Computed values

Crystal; Symmetry; System; Method; Remark; Result; experiment
Ti3Ir2ZnGa2Al; Amm2, #38; -; DFT-HSE06; -; average volume per atom 15.0 A^3/atom; -
Ca2Au3Si; R-3m, #166; -; DFT-HSE06; without LO-TO splitting; maximum zone-center phonon frequency (no LO-TO splitting) 221 1/cm; -
rock-salt MgSe; Fm-3m; -3% biaxial strain in the (001) plane; PET-OMAD-S (machine-learned potential); -; "energy relative to the unstrained structure 18.08 meV/atom; average in-plane stress (σxx + σyy)/2 (tensile > 0) -5.146 GPa"; -
Pb5CdS5Se; P3m1; -; DFT-PBEsol; -; theoretical Eg^dir 0.316 eV; -
ScNiAs; F-43m, #216; -; PET-OMat-S (machine-learned potential); -; bulk modulus B 106 GPa; -
Ni7Ag; Fm-3m, #225; -; DFT (LDA); -; net magnetic moment μ 0.47 Bohr magnetons per atom; -
Ba2MgTe2Cl2; I4/mmm, #139; -; GW (G0W0@HSE06); -; theoretical Eg^dir 3.441 eV; -
ordered Sr0.2Ca0.8O; C2/m, #12; -; vdW-DF3-opt2; -; hole effective mass mh* harmonically averaged over directions 0.846 m0; -
Y2Ir2Cu; Immm, #71; in the Y2Ir2Ag lattice; DFT-r2SCAN; -; "electronic density of states near the Fermi level (within about 0.2 eV) 0.499 states/eV per atom; direction-averaged Drude plasma frequency 3.835 eV; directionally averaged resistivity–mean free path product 17.54 10⁻¹⁶ Ω m²"; -
TiS2; P42/mnm, #136; under an applied pressure of 6 GPa; DFT (LDA); -; average volume per atom 17.4 A^3/atom; TiS2 (C2/m) at ambient pressure: volume = 39.12 Å³/atom (diffraction)
W4AlC2As; P-6m2; -; DFT-PBEsol; -; average volume per atom 13.2 A^3/atom; -
TaMo8; I4/mmm, #139; strained +1.5% in shear between [001] and [100]; r2SCAN+D3(BJ)-ATM; -; "electronic density of states near the Fermi level (within about 0.2 eV) 0.481 states/eV per atom; energy relative to the unstrained structure 1.132 meV/atom; shear component of the stress tensor 1.562 GPa"; -
Ca2Pt3Ag; R-3m, #166; in the Ca2Pt3Cu lattice; DFT-r2SCAN; -; "average distance from each atom to its closest neighbor 2.758 Å; Ag-site bond length averaged over the 6 nearest neighbours 2.614 Å"; -
CdAlSbTe; R3m, #160; -; LDA (VWN); -; theoretical energy band gap 0.70 eV; -
Ag2CuAsTe4; I-4, #82; -; MACE-MPA-0 (machine-learned potential); -; "VRH shear modulus G 9.04 GPa; polycrystalline Young's modulus (Hill) 25.08 GPa; C11 47.29 GPa; C12 35.39 GPa; C13 32.24 GPa; C33 41.28 GPa"; -
Ag3SbO4; P-43n, #218; -; HSE12; -; average volume per atom 15.8 A^3/atom; -
BaAlIn3; I4mm, #107; in the BaMgIn3 lattice; HSEsol; -; electronic density of states near the Fermi level (within about 0.2 eV) 0.282 states/eV per atom; -
Ti2RhPtSi2; P-6m2; on the lattice of Ti2RhPtGa2; DFT-PBEsol; -; electronic density of states near the Fermi level (within about 0.2 eV) 0.611 states/eV per atom; -
ordered In0.5Ga0.5O; C2/c, #15; -; DFT-r2SCAN; -; average volume per atom 16.6 A^3/atom; -
In3GaP4; Pmm2; -; DFT-PBEsol; -; average volume per atom 24.0 A^3/atom; -
In5AlP4As2; P3m1, #156; +0.8% biaxial strain parallel to (0001); DFT-PBEsol; -; "energy relative to the unstrained structure 1.392 meV/atom; average in-plane stress (σxx + σyy)/2 (tensile > 0) 1.087 GPa"; -
chalcopyrite MgGeP2; -; -; DFT-PBEsol; without LO-TO splitting; maximum zone-center phonon frequency (no LO-TO splitting) 380 1/cm; -
ordered RaBa0.5Sr1.5Se3; Cm, #8; -; DFT-HSE06; -; "mean bond length at the Sr site for 6-fold coordination 3.191 Å; mean bond length at the Ba site for 6-fold coordination 3.275 Å"; -
ordered GaP0.5As0.5; P21/m, #11; -; DFT (LDA); -; average volume per atom 21.3 A^3/atom; -
MgZrZn2; P4/mmm, #123; -; DFT (LDA); -; theoretical energy band gap 0.00 eV; -
HfTaAl4; F-43m; on the lattice of HfZrAl4; DFT-PBEsol; -; "λep 0.384; electron MFP at 300 K 6.393 nm"; -
ordered Al0.8Ga0.2N; Immm, #71; -; r2SCAN+D3(BJ)-ATM; -; "softest optical mode frequency at q = 0 (negative if unstable) 175.8 1/cm; mean clamped-ion dielectric constant 5.125; n_avg (long-wavelength limit, mean over directions) 2.264"; -
TiZnGa2; C2/m, #12; -; DFT-r2SCAN; -; electronic density of states near the Fermi level (within about 0.4 eV) 0.283 states/eV per atom; -
Sr2ScNbO6; Fm-3m, #225; -; r2SCAN+D3(BJ)-ATM; -; static dielectric constant κ 106.2; -
Mg6AuAg; I4/mmm; -; DFT-PBEsol; -; "electronic density of states near the Fermi level (within about 0.2 eV) 0.317 states/eV per atom; VRH shear modulus G 21.88 GPa; polycrystalline Young's modulus (Hill) 57.28 GPa; C11 110.3 GPa; C12 12.48 GPa; C13 45.27 GPa"; -
TaRh; P4/mmm; -; SG4; -; "electronic density of states near the Fermi level (within about 0.2 eV) 0.742 states/eV per atom; average vF 6.249 10⁵ m/s; direction-averaged Drude plasma frequency 7.459 eV; ħω_p,ab 7.388 eV; free-carrier plasma energy in the c direction 7.598 eV; directionally averaged resistivity–mean free path product 6.182 10⁻¹⁶ Ω m²"; -
Sn2PtS4Se2; C2/m, #12; +1% biaxial strain parallel to (100); rVV10; -; average volume per atom 23.5 A^3/atom; -